We ran PET-OMAD-S (machine-learned potential) on Ge5Si (I-4m2) and found that its Tr(κL)/3 at room temperature is 31.86 W/m-K, its phonon thermal conductivity perpendicular to the c-axis at room temperature is 35.50 W/m-K, its lattice thermal conductivity κL along c at room temperature is 24.58 W/m-K and its κl,avg (300 K, no isotope scattering) is 35.00 W/m-K.

When WMo2S2Se4 (Cm) is calculated with rVV10, the ΔEf is -0.68 eV per atom.

We ran DFT (r2SCAN) on RbSbF6 (R-3) and found that its softest optical mode frequency at q = 0 (negative if unstable) is 29.74 cm⁻¹.

When ordered KMgP0.5Sb0.5 (P4mm) is calculated with PET-OMat-S (machine-learned potential), the elastic constant C44 is 12.89 GPa, the Poisson's ratio νH in the Hill approximation is 0.219, the vL (polycrystal) is 4.176 km/s, the speed of sound (shear waves, polycrystal) is 2.505 km/s and the Debye temperature ΘD from the average sound velocity is 268.6 K.

When Hg4SnSe5 (I4/mmm) is calculated with DFT (PBEsol), the B0 is 68 GPa.

We ran PBE0 on Cd3Sc3As3SeS2 (Cm) and found that its mean atomic volume is 27.5 Å³/atom.

When ordered MgSiP0.5Sb0.5As (C2) is calculated with DFT (r2SCAN), the hole conductivity effective mass (directional harmonic mean) is 0.273 mₑ, the highest phonon frequency at q = 0 for the cell used in the calculation is 449.6 cm⁻¹ and the mixing energy relative to Mg2Si2PAs3 and Mg2Si2PSb3 in the C2 structure is 9.173 meV per atom.

When K4ZnSb2 (R-3m) is calculated with DFT (PBEsol), the mean atomic volume is 41.7 Å³/atom.

When Ta2IrCo5 (Amm2) is calculated with r2SCAN+rVV10, the ΔEf is -0.18 eV per atom.

We ran DFT (PBEsol) on ordered Sr1.5Ca0.5Si0.5Ge0.5O4 (C2) and found that its B0 is 88 GPa.

When SrCu2GeS3Se (P1) is calculated with AM05 (remark: doubtful: it includes the strain energy of another functional's geometry), the ΔEf is -0.70 eV per atom.

When Sr2NiCuSb2 (P-6m2) (biaxially strained by +2.4% in the (0001) plane) is calculated with DFT (PBEsol), the softest optical mode frequency at q = 0 (negative if unstable) is 62.30 cm⁻¹.

We ran PET-MAD-S 1.6 (machine-learned potential) on ScTaMo4 (F-43m) and found that its B0 is 158 GPa.

When Nb2N (P42/mnm) is calculated with DFT-LDA, the DOS within ~0.2 eV of EF is 0.667 states/eV per atom.

We ran hybrid DFT (HSE06) on Rh3Sb (I4/mmm) and found that its calculated E_gap is 0.00 eV.

When ordered BaRhSi1.5Ge1.5 (C2) (-2.25% axial strain in the [001] direction) is calculated with DFT (r2SCAN), the DOS within ~0.2 eV of EF is 0.403 states/eV per atom, the elastic strain energy is 3.891 meV per atom and the uniaxial stress (+ tensile, − compressive) is -2.713 GPa.

We ran DFT-LDA on BeHg2STe2 (P3m1) and found that its mean atomic volume is 26.6 Å³/atom.

When tetragonal SrC2 (I4/mmm) (-4.5% biaxial strain in the (001) plane, other dimensions held) is calculated with SCAN0, the calculated min. direct gap is 4.444 eV.

We ran HSE06+D3(BJ) on Al2SnSi3O11 (P1) and found that its mean atomic volume is 13.2 Å³/atom.

When CsCaI3 (Cmcm) (with the lattice vectors of CsPbI3) is calculated with PET-OMat-S (machine-learned potential) (remark: without LO-TO splitting), the highest phonon wavenumber at q = 0 (without LO–TO splitting) is 160 cm⁻¹.

When In3PAs2 (I-4m2) is calculated with DFT (r2SCAN), the hole conductivity effective mass (directional harmonic mean) is 0.071 mₑ.

We ran DFT (r2SCAN) on BeCdGe2As4 (I-42m) and found that its mass per unit volume is 5.266 g cm⁻³, its avg. NN distance rNN is 2.347 angstrom, its unit-cell parameter a is 5.648 angstrom, its c lattice constant is 11.20 angstrom and its mean Cd-site bond distance (CN = 4) is 2.581 angstrom.

We ran DFT (r2SCAN) on CdGaSbTe (R3m) (biaxially strained by +1.5% in the (0001) plane) and found that its mean atomic volume is 32.5 Å³/atom.

When Nb2Mo3 (R-3m) is calculated with PBEsol+DMFT, the maximum dynamically screened moment of a d shell in the paramagnetic state is 0.007 μB, the largest instantaneous d-shell magnetic moment is 1.756 μB and the mass enhancement m*/m is 1.092.

When Pd3Hg (I4/mmm) is calculated with DFT-LDA, the DOS within ~0.2 eV of EF is 0.844 states/eV per atom and the average band velocity magnitude at EF is 3.271 10⁵ m/s.

We ran hybrid DFT (HSE06) on Rh5Au (P4/mmm) (on the lattice of Pt5Au) and found that its DOS within ~0.2 eV of EF is 1.008 states/eV per atom.

When HfV2Al4 (I4/mmm) is calculated with PET-OMAD-S (machine-learned potential) (remark: without LO-TO splitting), the highest phonon wavenumber at q = 0 (without LO–TO splitting) is 402 cm⁻¹.

When Sb (I4/mmm) is calculated with vdW-DF3-opt2, the mean atomic volume is 27.6 Å³/atom. Experiment gives Sb (R-3m) a volume of 30.21 Å³/atom (299 K, diffraction).

When W2Mo (Cmmm) is calculated with rVV10, the DOS within ~0.2 eV of EF is 0.497 states/eV per atom.

We ran SG4 on Li2SnSe3 (Imm2) and found that its hole conductivity effective mass (directional harmonic mean) is 1.097 mₑ.

When HfTi4S4Se6 (P3m1) (-2.4% uniaxial strain along [1-100]) is calculated with r2SCAN+D3(BJ) (remark: without LO-TO splitting), the highest phonon wavenumber at q = 0 (without LO–TO splitting) is 376 cm⁻¹.

We ran MS1 on BaIn2Ga2 (I4/mmm) (under 2 GPa) and found that its mean atomic volume is 24.9 Å³/atom.